DFT results

CdSn2Se2Te [P3m1] (+1.5% equibiaxial strain in (0001)) was studied in PET-MAD-S 1.6 (machine-learned potential), where its mean atomic volume equals 28.1 Å³/atom. Within PBEsol, Ca7Be [P-6m2] is found to have a mean atomic volume of 35.4 Å³/atom. Within rMS-RPBEl, Zn3IrAu2 [P4/mmm] is found to have a mean atomic volume of 14.8 Å³/atom. TiNi6Si4 [P-6m2] was studied in r²SCAN+rVV10, where its mean atomic volume equals 11.6 Å³/atom. Nb2MoNi [P4/mmm] was studied in AM05, where its mean atomic volume equals 15.3 Å³/atom. KIrSe2 [R3m] was studied in r²SCAN, where its mean atomic volume equals 23.1 Å³/atom. Sc2OS [R-3m] was studied in LDA, where its mean atomic volume equals 13.4 Å³/atom. Within HSE06, CaCuO2 [P4/mmm] (-2% uniaxial strain along [100]) is found to have a mean atomic volume of 11.6 Å³/atom. Al2O3 [R3m] (+1.5% biaxial strain in the (0001) plane) was studied in BLYP+D3(BJ), where its mean atomic volume equals 9.4 Å³/atom. As measured, unstrained Al2O3 (R-3c) has a volume of 8.47 Å³/atom (diffraction). delta-Ni2Al3 was studied in optPBE-vdW, where its mean atomic volume equals 14.0 Å³/atom. ScGa5N6 [P-4m2] was studied in PBEsol, where its mean atomic volume equals 11.8 Å³/atom. TiZrS2Se2 [P-3m1] (pressure: 6 GPa) was studied in HSE06+D3(BJ), where its mean atomic volume equals 18.8 Å³/atom. Within mBEEF, AgCd2AlO4 [I-42m] is found to have a mean atomic volume of 14.7 Å³/atom. InAl2BP4 [R3m] (pressure: 4 GPa) was studied in PET-OMat-S (machine-learned potential), where its mean atomic volume equals 18.9 Å³/atom. Within MACE-MPA-0+D3(BJ) (machine-learned potential), ScInO3 [Pna2_1] is found to have a mean atomic volume of 12.0 Å³/atom. Within PBEsol, Al3NP2 [Imm2] is found to have a mean atomic volume of 16.4 Å³/atom. In2Al2PSbAs2 [Pm] was studied in r²SCAN+D4, where its mean atomic volume equals 26.1 Å³/atom. Sr2Lu2Cu2Se3S3 [Cm] (uniaxial [010] strain of +1.5%) was studied in PET-MAD-S 1.6 (machine-learned potential), where its mean atomic volume equals 22.6 Å³/atom. Within PBEsol, W2CuAl5 [P4/mmm] is found to have a mean atomic volume of 14.4 Å³/atom. PrScSi [I4/mmm] was studied in MACE-MPA-0 (machine-learned potential), where its mean atomic volume equals 24.8 Å³/atom. Within PET-OMat-S (machine-learned potential), InAl3As4 [I-42m] is found to have a mean atomic volume of 24.9 Å³/atom. Cd2Pb2P3Sb [C2] was studied in LDA, where its mean atomic volume equals 27.4 Å³/atom. Within HSE06+D3(BJ), HfZrTiTeS5 [P1] is found to have a mean atomic volume of 21.7 Å³/atom. RbCs2As [Fm-3m] was studied in HSE06, where its mean atomic volume equals 42.9 Å³/atom. Ga2SSe2 [Imm2] (+1% biaxial strain in the (001) plane) was studied in PBEsol, where its mean atomic volume equals 23.7 Å³/atom. Hf3C2F [P-3m1] was studied in HSE12s+SOC, where its mean atomic volume equals 13.3 Å³/atom. Cs2AuBi [Cmcm] was studied in PBEsol, where its mean atomic volume equals 42.2 Å³/atom. HfAsP [P4/nmm] was studied in PET-OMat-S (machine-learned potential), where its mean atomic volume equals 17.5 Å³/atom. SrCuBi [P-6m2] was studied in HSE06, where its mean atomic volume equals 28.4 Å³/atom. HfTi2Ru3Al6 [Imm2] was studied in PET-OMat-S (machine-learned potential), where its mean atomic volume equals 15.0 Å³/atom. cubic ZnS (uniaxial [001] strain of +2%) was studied in vdW-DF3-opt1, where its mean atomic volume equals 19.4 Å³/atom. Measurements on unstrained ZnS (F-43m) find a volume of 20.51 Å³/atom (diffraction). Within PBEsol, MgCd2Zn2S5 [Imm2] is found to have a mean atomic volume of 22.0 Å³/atom.